DFT results

PtNi3Al4 (R3), Ga substituting for Al (next to 6 Al, 6 Ni and 1 Pt), 25% Ga | PBE (remark: doubtful) | density of electronic states g(E) within roughly 0.4 eV on either side of the Fermi level 0.284 states/eV per atom
SiC (Cm) | r2SCAN | cell volume per atom 11.0 Å3/atom; vs measured: SiC (R3m): volume 10.33 Å³/atom (diffraction)
GeSnSTe (R3m), (11-20) face, film thickness 8.3 Å | LDA | CBM depth below vacuum 4.21 eV
ordered Hf0.25Ti0.75O2 (Immm), point defect V_Ti^0 (site 1 of 2), 36-atom host supercell, chemical potentials taken from the elemental phases | PBEsol | formation enthalpy 15.42 eV
Ru3Rh (Pm-3m) | PBE | cell volume per atom 14.0 Å3/atom
MgZnO2 (P3m1), (11-20) surface, 4.9 Å film | PBE | ionization energy 5.69 eV
In2AlGaS6 (R3) | PET-OMat-S+D3(BJ) (machine-learned potential) | enthalpy of formation -0.76 eV per atom
HfTiNbN3 (I4mm), (110) face, film thickness 8.7 Å | PBEsol | density of electronic states g(E) within roughly 0.2 eV on either side of the Fermi level 0.418 states/eV per atom
ordered In0.375Al0.625Sb (Pm), point defect As_Sb (site 4 of 8), 1/16 substitution | PBEsol (remark: doubtful) | substitution energy E_sub -0.24 eV
HgZnSTe (R3m), point defect Te_i^0, supercell of 28 atoms | PBE | displacement d_max of the most displaced host atom 0.946 Å
CdZnSSe (P3m1), (11-20) face, film thickness 4.1 Å | HSE06@PBE | CBM depth below vacuum 3.42 eV
tetragonal ZrO2, point defect La_Zr, 1/8 substitution | PET-OMAD-S (machine-learned potential) | substitution energy E_sub 5.01 eV
NaYAsBr (R3m), (11-20) surface, 12.4 Å film | LDA | CBM depth below vacuum 2.94 eV
PbSnS2 (R-3m), (10-10) face, film thickness 7.3 Å | MS2 | CBM depth below vacuum 4.22 eV
oP10-CrB4, (010) face, film thickness 8.2 Å | r2SCAN | mean nearest-neighbour distance 1.759 Å | slab thickness between the outermost nuclei 7.338 Å | minimum distance between any two atoms 1.614 Å
ilmenite-type ZnSnO3 (R-3) | PBEsol | cell volume per atom 11.4 Å3/atom
Sr2HfSnO6 (I4/m), (100) face, film thickness 11.3 Å | r2SCAN+D3(BJ) | CBM depth below vacuum 2.99 eV
HfSnO4 (Cmmm), (100) face, film thickness 10.2 Å | r2SCAN | mean nearest-neighbour distance 2.016 Å | slab thickness between the outermost nuclei 9.314 Å | minimum distance between any two atoms 1.957 Å
GeSi2N4 (P21/m), (010) surface, 5.9 Å film | PET-OMAD-S (machine-learned potential) | surface energy σ 2.47 J/m2
ordered Zn0.5Cd0.5O (P4/mmm) | PBEsol | transverse acoustic velocity vT in polycrystalline form 2.673 km s⁻¹ | Debye temperature (elastic) 396.3 K
CaFe2PAs (I4mm), (100) surface, 5.8 Å film | PBEsol (remark: doubtful) | surface energy σ 1.90 J/m2
L12-ordered NiPt3 | PBE | spin polarization ratio near the Fermi energy -30.23 % | maximum atom-resolved spin moment 0.696 Bohr magnetons
TaZrS4 (P2/m), 2D sheet, 2 monolayers | PBE+D3(BJ) | density of electronic states g(E) within roughly 0.2 eV on either side of the Fermi level 0.368 states/eV per atom
MgScAlO4 (R3m), point defect Ge_Al, (0001) biaxial strain ε∥ = +0.5% (ordered-cell indexing), 1 of 4 sublattice sites | PBE0 (remark: doubtful) | cell spin magnetic moment 0.500 Bohr magnetons | maximum atom-resolved spin moment 0.155 Bohr magnetons